First-principles data

Task: estimate the MACE-MPA-0 (machine-learned potential) result for tetragonal Mn₂Mo₃Pt₂Ni₃ (P4/mmm, No. 123) ((110) in-plane biaxial strain of -2%).
Answer: energy relative to the unstrained cell 10.44 meV/atom and mean in-plane stress, positive in tension -6.377 GPa

Task: estimate the DFT-r2SCAN result for rhombohedral La₄AsS₃ (R3̄m, No. 166).
Answer: volume 26.5 Å³/atom

Q: What does MS1 give for tetragonal Ta₄N₅ (I4/m, No. 87) (biaxially strained by -3% in the (100) plane, cell otherwise fixed)?
A: The density of states within about 0.2 eV of the Fermi level is 0.161 states/eV per atom.

Q: What does v2-sregTM give for monoclinic VSeS (Pm, No. 6) (opposite spins on successive (010) layers)?
A: The density of states within about 0.4 eV of the Fermi level is 0.626 states/eV per atom and the largest spin moment on one atom is 0.362 μB.

Q: What does r2SCAN+rVV10 give for hexagonal WTe₂ (tungsten ditelluride) (P6̄m2, No. 187) (biaxially strained by -1.5% in the (0001) plane, cell otherwise fixed)?
A: The hole mass (harmonic mean over directions) is 0.621 m_e, the energy relative to the unstrained cell is 6.290 meV/atom and the mean in-plane stress, positive in tension is -2.583 GPa.

Q: What does DFT (LDA) give for cubic Co (cobalt) (Fm3̄m, No. 225) (-3% [001] uniaxial strain)?
A: The computed band gap is 0.00 eV.
Experimentally, unstrained Co (A1, Fm-3m) has a band gap of 0 eV (metallic, no gap).

Task: estimate the optPBE-vdW result for rhombohedral NaRuBiSbO₆ (R3, No. 146) ((0001) in-plane biaxial strain of +2.4%).
Answer: computed band gap 0.00 eV

Q: What does r2SCAN+rVV10 give for TiMoSe2Te2 (P3m1) (+1.6% biaxial strain in the (0001) plane)?
A: The lattice constant a is 3.574 Å, the lattice constant c is 13.36 Å, the density is 6.257 g/cm³, the mean distance to the nearest neighbour is 2.632 Å, the shortest distance from Se to its first shell of neighbours is 2.547 Å and the longest distance from Se to its first shell of neighbours is 2.581 Å.

Task: estimate the DFT-r2SCAN result for Ti5WRu4 (P4/mmm).
Answer: formation energy -0.67 eV/atom

Task: estimate the r2SCANh result for hexagonal RbYO₂ (P6₃/mmc, No. 194) (P = 10 GPa).
Answer: computed smallest direct gap 5.410 eV

Task: estimate the PBEsol+DMFT result for hexagonal MoTaS₄ (P6̄m2, No. 187) (-1.5% uniaxial deformation along [0001], cell otherwise fixed).
Answer: largest lasting moment of a d shell in the paramagnet 0.000 μB, largest instantaneous moment of a d shell 1.740 μB and mass enhancement of the quasiparticles 1.006

Task: estimate the DFT-PBEsol result for cubic PdSe₂ (palladium diselenide) (Pa3̄, No. 205) (under +3.6% shear between [110] and [001]).
Answer: computed band gap 0.00 eV
Experimentally, unstrained PdSe2 (distorted pyrite-type orthorhombic, Pbca) has a band gap of 0.4 eV.

Task: estimate the DFT-r2SCAN result for monoclinic aluminum niobate (under +3% shear between [100] and [010]) (remark: doubtful).
Answer: hole mass (harmonic mean over directions) 2.947 m_e

Task: estimate the rVV10 result for monoclinic Sr₂Pb₄I₁₁Br (Pm, No. 6).
Answer: computed band gap 2.08 eV

Q: What does sX-LDA give for M'-yttrium tantalate (under +1.2% shear between [100] and [010])?
A: The computed smallest direct gap is 5.768 eV.
Experiment gives unstrained YTaO4 (C2/c) an optical gap of 5.0 eV (single crystal, absorption edge from Tauc plots of polarized transmittance).

Task: estimate the DFT-r2SCAN result for Mg6S5Se (C222).
Answer: density 2.292 g/cm³, mean distance to the nearest neighbour 2.463 Å, lattice constant a 5.712 Å, lattice constant b 17.11 Å, lattice constant c 5.710 Å and mean distance from the Mg site to its 4 nearest neighbours 2.472 Å

Task: estimate the DFT-PBEsol result for WMo4 (C2/m).
Answer: volume 15.4 Å³/atom

Q: What does GLLB-SC give for tetragonal NaNbWO₆ (P4̄2₁m, No. 113) ((001) in-plane biaxial strain of +0.5%)?
A: The computed smallest direct gap is 4.732 eV.

Task: estimate the PET-OMat-S (machine-learned potential) result for ScWB2 (Amm2).
Answer: bulk modulus 200 GPa

Task: estimate the DFT-r2SCAN result for orthorhombic YCd₄ (Pmma, No. 51) (remark: without LO-TO splitting).
Answer: highest zone-center phonon frequency 172 cm-1

Task: estimate the DFT-HSE06 result for MnFe6 (C2/m) (+3% uniaxial strain along [010]) (remark: not the ground state; doubtful: it relaxed to a cell whose proportions differ from the given one's by over 8%).
Answer: volume 13.5 Å³/atom

Q: What does DFT-PBEsol give for monoclinic Cu₂ZnGeS₂Te₂ (C2, No. 5) ((001) in-plane biaxial strain of -1.2%)?
A: The energy relative to the unstrained cell is 2.139 meV/atom and the mean in-plane stress, positive in tension is -1.309 GPa.

Task: estimate the PET-OMat-S (machine-learned potential) result for cubic CuHf (Pm3̄m, No. 221).
Answer: shear modulus (Hill average) 29.03 GPa, Young's modulus (Hill average) 80.78 GPa, elastic constant C11 143.1 GPa, elastic constant C12 114.5 GPa, elastic constant C44 46.50 GPa and Poisson's ratio (Hill average) 0.392

Q: What does LDA+SOC give for tetragonal HfTiMoPd (P4mm, No. 99) (biaxially strained by +3.6% in the (001) plane, cell otherwise fixed)?
A: The density of states within about 0.2 eV of the Fermi level is 0.748 states/eV per atom and the mean Fermi velocity is 3.383 10⁵ m/s.